{"formula": "InAl₂PAs₂", "sg": "I4̄m2, #119", "xc": "GGA-PBEsol", "elastic stiffness c13 [GPa]": 54.75, "elastic stiffness c33 [GPa]": 99.45, "elastic stiffness c44 [GPa]": 45.99, "VRH Poisson's ratio": 0.284, "H_V (empirical estimate) [GPa]": 5.398, "longitudinal sound velocity v_l (polycrystalline) [km s⁻¹]": 5.382}
{"formula": "BeHgZnTe₃", "sg": "P3m1, #156", "xc": "GGA-PBE", "elastic stiffness c13 [GPa]": 26.54, "elastic stiffness c33 [GPa]": 91.01, "elastic stiffness c44 [GPa]": 18.44, "VRH Poisson's ratio": 0.295, "longitudinal sound velocity v_l (polycrystalline) [km s⁻¹]": 3.368, "polycrystalline transverse sound velocity [km s⁻¹]": 1.817}
{"formula": "Os", "sg": "P6₃/mmc, #194", "xc": "GGA-PBEsol", "elastic stiffness c13 [GPa]": 250.1, "elastic stiffness c33 [GPa]": 891.8, "elastic stiffness c44 [GPa]": 272.5, "VRH Poisson's ratio": 0.239, "longitudinal sound velocity v_l (polycrystalline) [km s⁻¹]": 6.000, "polycrystalline transverse sound velocity [km s⁻¹]": 3.512, "experiment": "C13 217.8 GPa (single crystal, 300 K), C33 819.9 GPa (single crystal, 300 K), C44 259.2 GPa (single crystal, 300 K), Poisson's ratio 0.25 (hcp), longitudinal speed of sound 5.75 km/s (polycrystal, 293 K), transverse speed of sound 3340 m/s (hcp)"}
{"formula": "hcp Sc", "sg": "P6₃/mmc, #194", "xc": "GGA-PBEsol", "elastic stiffness c13 [GPa]": 29.97, "elastic stiffness c33 [GPa]": 106.2, "elastic stiffness c44 [GPa]": 32.44, "VRH Poisson's ratio": 0.251, "longitudinal sound velocity v_l (polycrystalline) [km s⁻¹]": 5.720, "polycrystalline transverse sound velocity [km s⁻¹]": 3.299, "experiment": "C13 29.4 GPa (single crystal), C33 106.9 GPa (α, hcp, 300 K), C44 27.7 GPa (single crystal), Poisson's ratio 0.279 (α), longitudinal speed of sound 5.57 km/s (polycrystal, transducer transit time), transverse speed of sound 3.07 km/s (polycrystal, transducer transit time)"}
{"formula": "HfMoCN", "sg": "P3m1", "xc": "GGA-PBEsol", "elastic stiffness c13 [GPa]": 120.3, "elastic stiffness c33 [GPa]": 768.9, "elastic stiffness c44 [GPa]": 150.2, "Drude plasma energy ħω_p averaged over directions [eV]": 3.532, "in-plane Drude plasma frequency [eV]": 4.231, "free-carrier plasma energy in the c direction [eV]": 1.273}
{"formula": "NiAs-type NiTe", "sg": "P63/mmc", "xc": "GGA-PBEsol", "elastic stiffness c13 [GPa]": 82.56, "elastic stiffness c33 [GPa]": 177.4, "elastic stiffness c44 [GPa]": 32.21, "Drude plasma energy ħω_p averaged over directions [eV]": 5.970, "in-plane Drude plasma frequency [eV]": 5.614, "free-carrier plasma energy in the c direction [eV]": 6.626}
{"formula": "alpha-MoB2", "sg": "P6/mmm", "xc": "GGA-PBEsol", "elastic stiffness c13 [GPa]": 236.4, "elastic stiffness c33 [GPa]": 427.4, "elastic stiffness c44 [GPa]": 164.7, "Drude plasma energy ħω_p averaged over directions [eV]": 8.326, "in-plane Drude plasma frequency [eV]": 7.976, "free-carrier plasma energy in the c direction [eV]": 8.985}
{"formula": "NbMoN", "sg": "P3m1, #156", "xc": "r²SCAN", "elastic stiffness c13 [GPa]": 243.2, "elastic stiffness c33 [GPa]": 405.3, "elastic stiffness c44 [GPa]": 73.19, "Drude plasma energy ħω_p averaged over directions [eV]": 6.740, "in-plane Drude plasma frequency [eV]": 6.440, "free-carrier plasma energy in the c direction [eV]": 7.304}
{"formula": "4H-Ag", "xc": "GGA-PBEsol", "elastic stiffness c13 [GPa]": 79.94, "elastic stiffness c33 [GPa]": 190.7, "elastic stiffness c44 [GPa]": 27.20, "VRH Poisson's ratio": 0.365, "longitudinal sound velocity v_l (polycrystalline) [km s⁻¹]": 3.960, "polycrystalline transverse sound velocity [km s⁻¹]": 1.825, "experiment": "Ag (Fm-3m): longitudinal speed of sound 3.65 km/s (isotropic), transverse speed of sound 1.61 km/s (isotropic); Ag (fcc, Fm-3m): Poisson's ratio 0.367"}
{"formula": "TaNbC₂", "sg": "P4/mmm, #123", "xc": "r²SCAN", "elastic stiffness c13 [GPa]": 163.5, "elastic stiffness c33 [GPa]": 660.0, "elastic stiffness c44 [GPa]": 176.6, "VRH Poisson's ratio": 0.240, "longitudinal sound velocity v_l (polycrystalline) [km s⁻¹]": 7.359, "polycrystalline transverse sound velocity [km s⁻¹]": 4.303}
{"formula": "wurtzite AlN", "sg": "P6₃mc, #186", "xc": "GGA-PBEsol", "elastic stiffness c13 [GPa]": 107.2, "elastic stiffness c33 [GPa]": 357.3, "elastic stiffness c44 [GPa]": 110.8, "VRH Poisson's ratio": 0.253, "H_V (empirical estimate) [GPa]": 18.01, "longitudinal sound velocity v_l (polycrystalline) [km s⁻¹]": 10.54, "experiment": "C13 100 GPa, C33 402 GPa (wurtzite, Brillouin scattering), C44 125 GPa, Poisson's ratio 0.25 (ceramic, hot-pressed), Knoop hardness 1200 kgf/mm² (wurtzite, 300 K), longitudinal speed of sound 11 km/s"}
{"formula": "Hf2Cd", "sg": "I4/mmm", "xc": "GGA-PBEsol", "elastic stiffness c13 [GPa]": 79.48, "elastic stiffness c33 [GPa]": 132.2, "elastic stiffness c44 [GPa]": 68.65, "VRH Poisson's ratio": 0.297, "longitudinal sound velocity v_l (polycrystalline) [km s⁻¹]": 3.601, "polycrystalline transverse sound velocity [km s⁻¹]": 1.935}
{"formula": "Al₂PSb", "sg": "P4̄m2, #115", "xc": "GGA-PBEsol", "elastic stiffness c13 [GPa]": 50.64, "elastic stiffness c33 [GPa]": 99.54, "elastic stiffness c44 [GPa]": 44.86, "VRH Poisson's ratio": 0.275, "H_V (empirical estimate) [GPa]": 5.384, "longitudinal sound velocity v_l (polycrystalline) [km s⁻¹]": 5.734}
{"formula": "InAl3P4", "sg": "R3m", "xc": "GGA-PBEsol", "elastic stiffness c13 [GPa]": 44.60, "elastic stiffness c33 [GPa]": 155.9, "elastic stiffness c44 [GPa]": 36.36, "VRH Poisson's ratio": 0.281, "H_V (empirical estimate) [GPa]": 6.272, "longitudinal sound velocity v_l (polycrystalline) [km s⁻¹]": 6.668}
{"formula": "BeCdZnTe₃", "sg": "P3m1, #156", "xc": "GGA-PBE", "elastic stiffness c13 [GPa]": 25.94, "elastic stiffness c33 [GPa]": 91.06, "elastic stiffness c44 [GPa]": 18.57, "VRH Poisson's ratio": 0.292, "longitudinal sound velocity v_l (polycrystalline) [km s⁻¹]": 3.633, "polycrystalline transverse sound velocity [km s⁻¹]": 1.970}
{"formula": "ScAu₂", "sg": "I4/mmm, #139", "xc": "GGA-PBEsol", "elastic stiffness c13 [GPa]": 101.9, "elastic stiffness c33 [GPa]": 257.2, "elastic stiffness c44 [GPa]": 64.09, "Drude plasma energy ħω_p averaged over directions [eV]": 4.540, "in-plane Drude plasma frequency [eV]": 4.747, "free-carrier plasma energy in the c direction [eV]": 4.094}